First-principles data

## BaZn (Pm-3m)
DFT-r2SCAN results
volume: 34.0 Å³ per atom

## Br₄RaSeSr₂ (I4/mcm)
r2SCAN+rVV10 results
volume: 31.0 Å³ per atom

## AgK₂Se₄V (Fddd)
r2SCAN+rVV10 results
volume: 28.0 Å³ per atom
expt.: volume = 28.67 Å³/atom (diffraction)

## BeLi₂O₂ (P2₁/c)
DFT-r2SCAN results
volume: 7.7 Å³ per atom